Computed values

rhombohedral NbSb6O12 [R-3, #148]; r²SCAN; formation energy from the elements -1.65 eV/atom
monoclinic GdC2 [C2/c, #15]; HSE12s; total magnetic moment per atom 2.36 μ_B/atom
RbMg4As3 [P4/mmm], on the lattice of RbMg4Sb3; HSE; calculated lowest direct bandgap 1.621 eV; harmonic mean of the directional hole effective masses 0.753 m0
Fe2TlTe3 [Cmcm], spins up-down-up-down; r²SCAN; density of states N(E) averaged over approximately EF ± 0.4 eV 0.334 states/eV per atom; maximum local spin moment 2.635 μ_B
cubic Co7In [Fm-3m, #225], at 5 GPa; PBEsol+DMFT; maximum dynamically screened moment of a d shell in the paramagnetic state 0.751 μ_B; largest instantaneous d-shell magnetic moment 1.645 μ_B; quasiparticle mass enhancement factor m*/mb 2.145
Cs2HfF4Cl2 [C2/m]; PET-MAD-S 1.6 (machine-learned potential); volume 24.8 A^3/atom
baddeleyite-type TaNO; GGA-PBEsol; volume 10.6 A^3/atom; vs experiment: volume 10.66 Å³/atom (diffraction)
trigonal SnCd3STe3 [P3m1, #156], +1.6% biaxial strain in the (11-20) plane; GGA-PBEsol; E_strained − E_unstrained 2.163 meV atom⁻¹; average of the two in-plane principal stresses (tension taken as positive) 0.749 GPa
tetragonal In4BiS3 [I4/mmm, #139], at 3 GPa; BEEF-vdW; density of states N(E) averaged over approximately EF ± 0.2 eV 0.359 states/eV per atom
monoclinic Hf4CN3 [C2/c, #15]; LAK (remark: doubtful: it includes the strain energy of another functional's geometry); formation energy from the elements -1.68 eV/atom
Hf2Te [C2/m], +3% biaxial strain in the (001) plane, other dimensions held; r²SCAN; calculated band gap 0.00 eV
rhombohedral LaInSe2 [R3m, #160]; r²SCAN; calculated density 5.294 g/cc; mean nearest-neighbour distance 3.064 Å; a-axis lattice constant 4.390 Å; cell length c 23.21 Å; mean distance d_avg of the 6 nearest atoms from the La site 3.024 Å
orthorhombic LaMnRuP2 [F222, #22]; HSE; density of states N(E) averaged over approximately EF ± 0.4 eV 0.367 states/eV per atom
inverse Heusler Fe2CoGe, +2% uniaxial strain along [001], other dimensions held; PET-OMat-S (machine-learned potential); E_strained − E_unstrained 3.623 meV atom⁻¹; stress along the uniaxial loading direction (positive for tension) 4.811 GPa
tetragonal MnCo3Fe2Ni2 [P-4m2, #115], on the lattice of MnCo3Pt2Ni2; GGA-PBEsol; calculated band gap 0.00 eV
cubic Na3P [Pm-3m, #221]; HSE; stiffness matrix element C44 2.66 GPa; Voigt-Reuss-Hill Poisson ratio ν_VRH 0.293; polycrystalline P-wave velocity 4.855 km s⁻¹; transverse wave speed cT in a polycrystalline solid 2.629 km s⁻¹; elastic Debye temperature θD 253.1 K